1. Sn7S5Se2 in R-3m: r²SCAN+SOC volume 25.2 Å³/atom
2. Ti4CN3 in P2/m: GGA-PBEsol volume 9.5 Å³/atom
3. Fe3CoNi2 in P4/mmm: MACE-MPA-0 (machine-learned potential) volume 11.5 Å³/atom
4. sulvanite-type Cu3VTe4 in P-43m: GGA-PBEsol volume 24.4 Å³/atom
5. SiGe in Pmma, pressure: 1 GPa: r2SCAN meta-GGA volume 21.1 Å³/atom
6. W2VSi2C5 in P3m1: GGA-PBEsol volume 11.4 Å³/atom
7. Si3CGe2 in I-4m2: PET-OMAD-S (machine-learned potential) volume 16.9 Å³/atom
8. SrO2 in Cmcm, +2% equibiaxial strain in (001): GGA-PBEsol volume 17.6 Å³/atom [measured: unstrained SrO2 (I4/mmm): volume = 13.76 Å³/atom (diffraction)]
9. BaCaN4 in C2: MS-PBEl volume 16.1 Å³/atom
10. antiperovskite Cr3PtN: r2SCAN meta-GGA (remark: not the ground state; doubtful) volume 11.0 Å³/atom
11. K2AuBr2Cl2 in Cmmm, -0.5% biaxial strain in the (001) plane: HSE06 hybrid DFT volume 32.6 Å³/atom
12. Cd3ZnTe4 in Amm2: Stillinger-Weber (force field) volume 32.5 Å³/atom
13. Mg4ZnCd3Ga4 in P-43m: r²SCAN+SOC volume 21.3 Å³/atom
14. LaAuGa6 in P4/mmm, pressure: 10 GPa: optB88-vdW volume 18.2 Å³/atom
15. β-V2O5, under uniaxial strain of +1.2% in the [100] direction: PET-MAD-S 1.6+D3(BJ) (machine-learned potential) volume 11.3 Å³/atom [measured: unstrained V2O5 (Pmmn): volume = 12.80 Å³/atom (292 K, diffraction)]
16. SiO2 in Ibam: PET-OMAD-S (machine-learned potential) volume 13.3 Å³/atom [measured: SiO2 (P3121): volume = 12.58 Å³/atom (diffraction)]
17. TaVIr2O8 in Immm, -1% biaxial strain in the (001) plane: N12 (remark: doubtful) volume 10.4 Å³/atom
18. HfRuSi in Pnma: PET-OMAD-S (machine-learned potential) volume 15.5 Å³/atom
19. Sc4PSe3 in Pm-3m, -1% biaxial strain in the (111) plane: r2SCAN meta-GGA volume 19.7 Å³/atom
20. CaMg3Zn in I4mm: SevenNet-0 (machine-learned potential) volume 25.6 Å³/atom
21. Co5Al4Pb in P4/mmm: HSE06 hybrid DFT volume 12.2 Å³/atom
22. Ba2InO3Cl in P4/nmm: GGA-PBEsol volume 18.9 Å³/atom
23. Mn3Fe5 in R32: HSE06 hybrid DFT volume 14.6 Å³/atom
24. zinc-blende CdSe in F-43m, +1.5% equibiaxial strain in (111): bond-order (force field) volume 28.1 Å³/atom [measured: unstrained CdSe (P63mc): volume = 28.05 Å³/atom (diffraction)]